Calculated properties

According to TPSS, cubic cadmium(II) telluride (space group F-43m) has a calculated band gap of 0.82 eV. When it is measured, the band gap is 1.45 eV (cubic).
At the DFT (PBEsol) level, D022 tantalum trialuminide (space group I4/mmm) (-2% uniaxial strain along [110]) shows a calculated band gap of 0.00 eV. As measured, unstrained TaAl3 (I4/mmm) has a band gap of 0 eV (metallic, no gap).
At the HSE06 hybrid DFT level, titanium(IV) oxide (anatase) shows a calculated band gap of 3.60 eV. Measurements on TiO2 (I41/amd) find a band gap of 3.23 eV (anatase).
According to WC, cubic SrTiO3 (space group Pm-3m) (on the lattice of SrNbO3) has a calculated band gap of 1.67 eV. Measurements on unstrained SrTiO3 (perovskite, Pm-3m) find a band gap of 3.1 eV (indirect).
According to DFT (PBE), HfWO5 (space group Pm) has a calculated band gap of 0.42 eV.
At the DFT-LDA level, moschelite (dimercury diiodide) (at 2 GPa) shows a calculated band gap of 0.85 eV. When HgI (I4/mmm) is measured, the band gap is 2.37 eV (at 300 K, by optical absorption, on a single crystal).
At the PBE+D3(BJ) level, monoclinic HfPtSe2Te2 (space group Pm) (-3% biaxial strain in the (100) plane) shows a calculated band gap of 0.00 eV.
According to optB88-vdW, trigonal HfSnS4 (space group P-3m1) (on the lattice of HfSnSe4) has a calculated band gap of 1.09 eV.